SnSi₅C₆ (#157), Fe-on-Si substitution (site 2 of 2), 1-in-15 replacement; MACE-MPA-0 (machine-learned potential); ΔE_sub 2.67 eV
β-Si₃N₄ (#176); r²SCAN; computed widest band gap in the vicinity of the Fermi level 4.972 eV; computed E_gap (HOMO-LUMO) 4.972 eV [experiment: Si3N4 (γ, spinel, Fd-3m): band gap 5.05 eV]
CsPbBr₃ (#140), (100)-oriented surface, 16.2 Å thick layer; GGA-PBEsol; mean nearest-neighbor separation 3.037 Å; separation of the film's two opposite outermost atomic planes 14.88 Å; smallest interatomic separation 2.785 Å
AgAl (R-3m); MACE-MPA-0 (machine-learned potential); average volume per atom 16.9 Å3/atom [experiment: volume 17.18 Å³/atom (diffraction)]
W₄SeTe₇ (#156), neutral Se antisite on the Te site (site 6 of 7), supercell size: 36 atoms, reference: pure elements; rVV10; E_f -0.66 eV
InGaTe2 (R-3m); GGA-PBE; formation energy from the elements -0.28 eV/atom
NaCuO₂ (#12), (010)-oriented surface, 6.9 Å thick layer; GGA-PBE; CBM depth below vacuum 3.71 eV
In, (110) film, about 10 Å thick; GGA-PBE; vacuum work function 3.69 eV
ThPd₂Si₂, thin (100)-oriented layer, ~10 Å thick, outermost Pd replaced by Fe; r²SCAN; computed E_gap 0.00 eV
MnFeTe₂ (#164), (10-10)-oriented surface, 7.0 Å thick layer; AM05; total magnetic moment per atom 1.26 μB per atom
HfSe (#187), (11-20)-oriented surface, 8.7 Å thick layer; LDA (remark: doubtful: it includes the strain energy of another functional's geometry); γ_surf 1.77 J m⁻²
PtCoCu₆ (#123); EAM (force field); average volume per atom 11.7 Å3/atom